Q: What does PET-MAD-S 1.6 (machine-learned potential) give for Ag3VSe4 (space group I-43m)?
A: The mean atomic volume is 21.3 Å³ per atom.

Task: estimate the PBEsol result for SrCa3O4 (space group Pm-3m).
Answer: mass per unit volume 3.881 g cm⁻³, mean nearest-neighbor separation 2.441 Å, a 4.881 Å, mean nearest-neighbour (NN) distance of strontium for a coordination number of 6 2.441 Å and mean nearest-neighbour (NN) distance of calcium for a coordination number of 6 2.441 Å

Q: What does PBEsol give for bcc V ((001) in-plane biaxial strain of +1%)?
A: The mass per unit volume is 6.473 g cm⁻³, the mean nearest-neighbor separation is 2.570 Å, the minimum distance from V to its nearest neighbors is 2.570 Å, the longest V bond length in the first coordination shell is 2.570 Å and the out-of-plane strain ε⊥ for the (001) orientation is -1.127 %.
In experiments on unstrained V (bcc, Im-3m), the density is 6110 kg/m³ (292 K).

Task: estimate the PBEsol result for hexagonal close-packed Li.
Answer: mean atomic volume 20.2 Å³ per atom
When it is measured, the volume is 21.34 Å³/atom (78 K, diffraction).

Q: What does PBEsol give for zinc-blende GaSb ((110) in-plane biaxial strain of +2%)?
A: The aggregate shear-wave velocity VS is 2.365 km s⁻¹ and the Debye characteristic temperature from elastic data is 252.7 K.
As measured, unstrained GaSb (F-43m) has a transverse speed of sound of 2.52 km/s and a Debye temperature of 266 K.

Task: estimate the WC result for NaCl-type LuS ((001) in-plane biaxial strain of +0.75%).
Answer: mean atomic volume 19.1 Å³ per atom
Experiment gives unstrained LuS (Fm-3m) a volume of 18.82 Å³/atom (diffraction).

Q: What does PBEsol give for Mg6BiSb3 (space group Cm)?
A: The Voigt–Reuss–Hill shear modulus is 18.59 GPa, the VRH Young's modulus is 48.91 GPa, the highest Γ-point phonon frequency of the simulation cell is 286.5 cm⁻¹, the excess enthalpy over a mechanical mixture of P-3m1 Mg3Sb2 and P-3m1 Mg3Bi2 is 1.604 meV/atom, the VRH Poisson's ratio is 0.315 and the longitudinal sound speed in the polycrystalline material is 3.888 km s⁻¹.

Q: What does PBEsol0 give for alpha-GeTe (space group R3m) (-3% uniaxial strain along [1-100], other dimensions held)?
A: The theoretical lowest direct band-gap energy E_dir is 1.511 eV.

Task: estimate the PBEsol+SOC result for Nb2MoRu (space group P4/mmm).
Answer: density of states within about 0.2 eV of the Fermi energy 0.467 states/eV per atom and mean magnitude of the group velocity on the Fermi surface 3.969 10⁵ m/s

Q: What does PBEsol give for Mg3Sb2 (space group P-3m1) (-2% uniaxial strain along [11-20]) (remark: doubtful: the gap is so narrow that the bands may be crossed or inverted)?
A: The theoretical lowest direct band-gap energy E_dir is 1.153 eV.

Q: What does PBEsol give for LaLuS2 (space group P4/mmm)?
A: The mass per unit volume is 7.190 g cm⁻³, the mean nearest-neighbor separation is 2.792 Å, the mean nearest-neighbour (NN) distance of lanthanum for a coordination number of 6 is 2.795 Å and the mean nearest-neighbour (NN) distance of lutetium for a coordination number of 6 is 2.795 Å.

Q: What does B3LYP give for Ga2PAs (space group P-4m2) (same cell size and shape as In2PAs)?
A: The theoretical lowest direct band-gap energy E_dir is 0.467 eV.
As measured, GaP0.5As0.5 (alloy, F-43m) has a smallest direct gap of 2.04 eV (polycrystal, 1e+17 carriers per cm³, 300 K, electroreflectance).